DFT results

Calculations on the (100) surface of orthorhombic HfSnO4 (space group Cmmm, #65) (16.9 Å film) with optB88-vdW yield an electron affinity of 6.52 eV.
Calculations on the (101) surface of tetragonal NiGa2Se4 (space group I-42m, #121) (14.8 Å film) with DFT-PBE yield a density of states within about 0.2 eV of the Fermi energy of 0.465 states/eV per atom, a spin polarization near the Fermi level of -69.74 % and a largest local magnetic moment (spin contribution) of 1.122 Bohr magnetons.
Calculations on the Cl_S defect in tetragonal MgAl2S2Se2 (space group I4_1md, #109) (25% Cl) with DFT-PBEsol yield a calculated largest gap near EF of 1.563 eV and a calculated HOMO-LUMO energy gap ΔEHL of 0.000 eV.
With PBE+D3(BJ), we obtain for Hf2S3Se (space group P3m1) a lattice constant a of 3.633 Å and a lattice constant c of 11.66 Å.
With SevenNet-l3i5 (machine-learned potential), we obtain for a neutral Se vacancy (next to 3 Mg and 1 Zn) in MgZnSe2 (space group R3m) (28-atom cell, from the pure elements) a defect formation energy of 3.88 eV.
Calculations on the Co_Li defect in tetragonal KLiTe (space group P4/nmm, #129) (under +1.5% of biaxial strain in the (001) plane, 25% Co) with mBJ (remark: doubtful) yield a calculated largest gap near EF of 1.377 eV.
With DFT-PBE, we obtain for antiperovskite Sr3PbO (space group Pm-3m) (remark: doubtful) a polycrystalline P-wave velocity of 3.870 km s⁻¹, an isotropic aggregate VS of 2.404 km s⁻¹ and a Debye temperature from elastic constants of 258.9 K.
With DFT-PBE, we obtain for the (001) surface of B1 InN (16.3 Å film) (remark: doubtful) an electron work function of 4.21 eV.
With GLLB-SC, we obtain for tetragonal ZnSn3O4 (space group I4mm, #107) an electron effective mass of 0.36 m0.
Calculations on B11 TiCu with PET-MAD-S 1.6 (machine-learned potential) yield a volume of 14.1 A^3/atom. Experimentally, it has a volume of 14.22 Å³/atom (diffraction).
Calculations on hexagonal Ti2SiGe (space group P-6m2, #187) with DFT-PBEsol (remark: without LO-TO splitting) yield a highest phonon wavenumber at q = 0 (without LO–TO splitting) of 410 cm⁻¹.
Calculations on cubic NaAg2 (space group Fd-3m, #227) with PBE+D3(BJ) yield a density of states within about 0.4 eV of the Fermi energy of 0.287 states/eV per atom.
With DFT (LDA), we obtain for the Na_Al (q = 0) defect in tetragonal NaAlSi (space group P4/nmm, #129) (24-atom cell) a density of states within about 0.4 eV of the Fermi energy of 0.237 states/eV per atom.
With MACE-MPA-0 (machine-learned potential), we obtain for the V_P (q = 0) defect in trigonal Al2AsP (space group P3m1, #156) (36-atom cell, from the pure elements) a defect formation energy of 3.71 eV.
With DFT-PBEsol, we obtain for the V_In (q = 0) defect (site 3 of 3) in hexagonal In7Bi (space group P-6m2, #187) (24-atom cell, In-rich) a defect formation energy of 0.52 eV.
Calculations on the (100) surface of monoclinic ZrTiO4 (space group C2/m, #12) (15.2 Å film) with revPBE yield an electron affinity of 3.59 eV.
With PBE+D3, we obtain for the (100) surface of α-CdSO4 (space group Pmn21) (6.5 Å film) a valence band maximum below the vacuum level of 7.64 eV.
Calculations on the (110) surface of TiO2(B) (space group C2/m) (10.7 Å film) with DFT-PBEsol yield an average nearest-neighbor distance ⟨dNN⟩ of 1.824 Å, a height difference between the highest and lowest nuclei in the film of 9.782 Å and a smallest interatomic separation of 1.755 Å.
Calculations on Cd2P3Cl (space group C2/c) with revPBE (remark: doubtful: it includes the strain energy of another functional's geometry) yield a formation enthalpy of -0.37 eV per atom.
Calculations on orthorhombic MoPt (space group Pmma, #51) with DFT-PBE yield a density of states within about 0.2 eV of the Fermi energy of 0.743 states/eV per atom and a ⟨vF⟩ of 3.653 10⁵ m/s.
Calculations on the (11-20) surface of trigonal Ga2BAs3 (space group P3m1, #156) (5.8 Å film) with DFT-PBE yield an electron affinity of 4.86 eV.
With HSE06@PBE, we obtain for P substituting for O in a sheet of SnO2 (7.14% P) (remark: doubtful) an electron affinity of 6.41 eV.
With DFT-r2SCAN, we obtain for orthorhombic PtCu5 (space group Cmmm, #65) a formation enthalpy of -0.11 eV per atom.
With HSE06@PBE, we obtain for the (001) surface of orthorhombic BiPO4 (space group Cmcm, #63) (10.8 Å film) an electron affinity of 2.91 eV.